Ac4FeAl3O12 (space group Im-3m, no. 229) | r2SCAN+U | K_0 198 GPa
Lu6Y4Te15 (space group C2/m, no. 12) | r2SCAN+D4 | K_0 27 GPa
TiNbS (space group P4/nmm, no. 129) | r2SCAN | K_0 64 GPa
TiW2Au (space group P4/nmm, no. 129) | r2SCAN | K_0 227 GPa
BaLu2Te4 (space group R-3m) | r2SCAN+rVV10 | K_0 28 GPa
TcAlGe (space group Cmcm, no. 63) | r2SCAN | K_0 185 GPa
CrZr31O15N33 (space group P1) | r2SCAN | K_0 207 GPa
Bi2S3 (space group R-3m, no. 166) | r2SCAN+rVV10 | K_0 35 GPa; vs measured: Bi2S3 (Pnma): bulk modulus 36.6 GPa (pressure-volume equation of state)